Calculated properties

Q: What does DFT-PBE give for Ta substituting for Nb in NbW4 [R-3m] (25% Ta)?
A: The electronic density of states near the Fermi level (within about 0.4 eV) is 0.424 states/eV per atom.

Task: estimate the DFT-PBE result for MnFeNi2 [I-4m2].
Answer: net magnetization 1.84 Bohr magnetons per atom

Q: What does DFT-PBE give for the YScN₂ (110) surface [P4/mmm] (d_slab = 21.3 Å)?
A: The EA is 3.16 eV.

Q: What does DFT-PBE give for the GaAlNP (11-20) surface [R3m] (d_slab = 5.2 Å)?
A: The γ_surf is 0.62 J/m².

Q: What does DFT-PBE give for ordered GaP₀.₈As₀.₂ [Imm2]?
A: The calculated minimum direct band gap is 1.213 eV.
Measurements on GaP0.8As0.2 (alloy, F-43m) find a smallest direct gap of 2.44 eV (polycrystal, 1e+17 carriers per cm³, 300 K, electroreflectance).

Task: estimate the DFT-PBE result for gallium-site tin (Sn_Ga) (next to 1 As and 3 Sb) in ordered Ga₀.₄Al₀.₆As₀.₈Sb₀.₂ [Cm] (site fraction 1/6).
Answer: calculated electronic gap between occupied and empty levels 0.000 eV

Task: estimate the rev-vdW-DF2 result for tungsten-site vanadium in NbWSe₂Te₂ [P3m1] (site fraction 1/4).
Answer: a 3.499 Å, lattice constant c 13.32 Å, ⟨d⟩ from the doped site to its 6 NNs 2.612 Å and change in average atomic volume -0.222 %

Task: estimate the DFT-PBEsol result for Mo substituting for Nb in ferroelectric LiNbO3 [R3c] (1 in 8).
Answer: M_tot per cell 0.998 μ_B

Task: estimate the PW91 result for bcc tungsten.
Answer: mean atomic volume 16.1 Å3/atom
In the lab, it shows a volume of 15.85 Å³/atom (diffraction).

Task: estimate the DFT-HSE06 result for the perovskite barium zirconium sulfide (100) surface (d_slab = 10.8 Å).
Answer: E_vac − E_VBM 6.34 eV

Task: estimate the PBE+D3(BJ) result for oxygen-site nitrogen (N_O) in SnO (tin monoxide) [Pmn2₁] (site fraction 1/16) (remark: doubtful).
Answer: M_tot per cell 0.380 μ_B and maximum local spin moment 0.076 μ_B

Task: estimate the PW91 result for aluminum-site mercury (Hg_Al) in 2H delafossite silver aluminate (doped with 25% mercury and biaxially strained by +1% in the (0001) plane) (remark: doubtful: the moment doesn't fit the electron count, so bands are partly filled on this k-mesh).
Answer: calculated electronic gap between occupied and empty levels 0.000 eV